Formula & Space group & System & Theory & Remark & Result & experiment \\
\hline
InGaSeTe & R3m & - & PBE+D3(BJ) & - & formation energy -0.4 eV per atom & - \\
In3GaAl2Sb6 & P-4m2 & +2% biaxial strain in the (001) plane & PBEsol & - & mean in-plane stress, positive in tension 1.278 GPa & - \\
TiTaW2Mo4 & P4/mmm & - & vdW-DF2 & - & volume 17 Å³ per atom & - \\
Nb5C2N3 & R-3m & - & PBE & - & volume 11 Å³ per atom & - \\
Hg2AsBr & R-3m & on the lattice of Hg2PBr & r2SCAN & - & density of states within about 0.2 eV of the Fermi level 0.301 states/eV per atom; mean Fermi velocity 7.104 10⁵ m/s & - \\
MnCoPt3Ni3 & P-4m2 & - & SevenNet-l3i5 (machine-learned potential) & - & shear modulus (Hill average) 84.86 GPa; Young's modulus (Hill average) 224.6 GPa; elastic constant C11 290.9 GPa; elastic constant C12 174.3 GPa; elastic constant C13 179.7 GPa; elastic constant C33 259.9 GPa & - \\
MnFe2Co4Ni5 & Pmmm & at 12 GPa & PBE & - & density of states within about 0.4 eV of the Fermi level 1.010 states/eV per atom; spin polarisation near the Fermi level -4.72 %; largest spin moment on one atom 2.655 μB & - \\
lanarkite (Pb2SO5) & - & +2% biaxial strain in the (001) plane & r2SCAN & - & volume 16 Å³ per atom & unstrained Pb2SO5 (C2/m): volume = 15.61 Å³/atom (diffraction) \\
MgMnSe2 & P-4m2 & at 1 GPa & SevenNet-l3i5 (machine-learned potential) & - & volume 26 Å³ per atom & - \\
millerite (NiS) & - & - & RPBE & doubtful: it includes the strain energy of another functional's geometry & formation energy -0.3 eV per atom & formation enthalpy = -82 kJ/mol (millerite, 298.15 K) \\
YV8Fe4 & Fmmm & - & PBE & - & largest spin moment on one atom 0.940 μB & - \\
HfNb2TiC4 & C2/m & -1.5% biaxial strain in the (100) plane & r2SCAN & - & lattice constant a 10.62 Å; lattice constant b 3.123 Å; lattice constant c 5.408 Å; density 8.649 g/cm³; mean distance to the nearest neighbour 2.204 Å; shortest distance from Ti to its first shell of neighbours 2.208 Å & - \\
ScFe3O6 & R3 & - & CHGNet 0.3.0 (machine-learned potential) & - & elastic constant C44 52.80 GPa; Poisson's ratio (Hill average) 0.336; longitudinal speed of sound in a polycrystal 6.656 km/s; transverse speed of sound in a polycrystal 3.309 km/s; elastic Debye temperature 497.2 K & - \\
LiScF4 & R-3m & at 5 GPa & PBE & - & change in volume -6.782 % & - \\
Fe4PtNi3 & P4/mmm & - & PET-OMat-S (machine-learned potential) & without LO-TO splitting & highest zone-center phonon frequency 266 cm⁻¹ & - \\
ZrVS4 & P-6m2 & - & HSE03 & - & net magnetic moment 0.2 μB per atom & - \\
Ga4Sb3Bi & P-4m2 & - & SevenNet-l3i5 (machine-learned potential) & - & shear modulus (Hill average) 16.03 GPa; Young's modulus (Hill average) 39.44 GPa; elastic constant C11 46.03 GPa; elastic constant C12 9.21 GPa; elastic constant C13 16.94 GPa; elastic constant C33 41.42 GPa & - \\
InS & - & sheet, -1.2% uniaxial strain along a shortest lattice vector & PBE+D3(BJ)+SOC & - & energy relative to the unstrained cell 0.778 meV/atom; uniaxial stress, positive in tension -0.652 N/m & - \\
LiPt2S3 & R-3m & - & PET-OMAD-S (machine-learned potential) & - & formation energy -0.6 eV per atom & - \\
tetrataenite (NiFe) & - & +2% biaxial strain in the (001) plane, other dimensions held & PBE & - & density of states within about 0.2 eV of the Fermi level 0.702 states/eV per atom; mean Fermi velocity 4.357 10⁵ m/s; spin polarisation near the Fermi level -51.51 %; largest spin moment on one atom 2.874 μB; energy relative to the unstrained cell 11.31 meV/atom; mean in-plane stress, positive in tension 7.339 GPa & unstrained Fe0.5Ni0.5 (alloy, Fm-3m): ordered moment = 2.54 μB (single crystal, for Fe, 300 K, disordered, neutron scattering) \\
Mg2SnS3 & Immm & - & PBE+D3(BJ) & - & volume 20 Å³ per atom & - \\
ZrTa3Si4 & Pmmm & on the lattice of NbTa3Si4 & PBEsol & - & density of states within about 0.2 eV of the Fermi level 0.377 states/eV per atom & - \\
Lu2O3 & R3m & - & r2SCAN & - & density 9.325 g/cm³; mean distance to the nearest neighbour 2.158 Å; lattice constant a 3.591 Å; lattice constant c 19.04 Å; mean distance from the Lu site to its first shell of neighbours 2.222 Å & Lu2O3 (phase not stated): density = 9.42 g/cm³ (cubic) \\
Pt3PdSi4 & Pm & -1.2% biaxial strain in the (100) plane & PBEsol & - & longest distance from Pd to its first shell of neighbours 2.902 Å; strain normal to the (100) plane 1.172 % & - \\